DFT results

According to r2SCAN+SOC, Sr2Fe2OS2Cl2 (I4/mmm) (+2% uniaxial strain along [001]) has a net spin moment of 0.89 μB per atom.

At the WC level, V₂AgPd₅ (I4/mmm, #139) (in the V₂NiPd₅ lattice) shows a net spin moment of 0.42 μB per atom.

At the MN15-L level, L12 VPt₃ (-2% [111] uniaxial strain) (remark: doubtful) shows a net spin moment of 0.36 μB per atom. When unstrained VPt3 (Pm-3m) is measured, the saturation moment per atom is 0.025 μB (4.2 K, high-field magnetization to 150 kOe).

At the PBEsol+U level, praseodymium aluminate (R-3c, #167) shows a net spin moment of 0.40 μB per atom.

According to r2SCAN, FeRhF₆ (R-3, #148) has a net spin moment of 0.62 μB per atom.

At the PBEsol level, Ce₃AlN (Pm-3m, #221) shows a net spin moment of 0.34 μB per atom.

At the PBEsol+SOC level, gadolinium pyrosilicate (C2/m, #12) (external pressure of 5 GPa) shows a net spin moment of 1.26 μB per atom.

According to rVV10, Cu₂Si₂S₃O₃ (Pmm2, #25) has a net spin moment of 0.02 μB per atom.

At the r2SCAN level, NbMn₄Al (F-43m, #216) shows a net spin moment of 2.03 μB per atom.

At the WC level, LaPdMnGe₂ (I-4m2, #119) shows a net spin moment of 0.76 μB per atom.

According to r2SCAN, PdMn₇ (Fm-3m, #225) (biaxial ε∥ = -2%, (001) plane) (remark: doubtful: the cells may be in different spin or electronic states, so their differences needn't come from the stated change) has a net spin moment of 3.44 μB per atom.

According to r2SCAN, Rb₂MoCl₄Br₂ (I4/mmm, #139) (in the Cs₂MoCl₄Br₂ lattice) has a net spin moment of 0.22 μB per atom.

At the r2SCAN+rVV10 level, AgCuMnSiTe₄ (I-4, #82) shows a net spin moment of 0.62 μB per atom.

At the LDA level, MoN2F4 (P-1) (-0.8% uniaxial strain along [100]) shows a net spin moment of 0.29 μB per atom.

According to PBEsol, TaNi₂ (P6/mmm, #191) (in the MoNi₂ lattice) has a net spin moment of 0.00 μB per atom.

According to TM, MoCd4 (Im-3m) has a net spin moment of 0.44 μB per atom.

At the PBEsol level, NbCo₂Zn (Fm-3m, #225) (biaxial ε∥ = +1.2%, (001) plane) shows a net spin moment of 0.23 μB per atom.

At the PBEsol level, D019 Fe₃Sn (P6₃/mmc, #194) (biaxial ε∥ = -2.4%, (0001) plane) shows a net spin moment of 1.61 μB per atom. Experiment gives unstrained Fe3Sn (P63/mmc) a saturation moment per atom of 1.7 μB (single crystal, 2 K, SQUID magnetometry).

At the r2SCAN+rVV10 level, L12 Fe₃Ga (under +3% shear between [001] and [110]) shows a net spin moment of 1.81 μB per atom.

At the LDA level, LaMnSi (P4/nmm, #129) shows a net spin moment of 0.56 μB per atom. Measurements on it find a saturation moment per atom of 0.08 μB (PbFCl type).

At the optB88-vdW level, LaCo₄Al (Cmmm, #65) shows a net spin moment of 0.70 μB per atom.

According to TASK, CrSnO₂ (P6₃/mmc, #194) has a net spin moment of 0.75 μB per atom.

At the HSEsol level, D019 WCo₃ (P6₃/mmc, #194) (-3% [0001] uniaxial strain) shows a net spin moment of 0.59 μB per atom.

At the mTASK level, CoCuPt8 (Cmmm) shows a net spin moment of 0.53 μB per atom.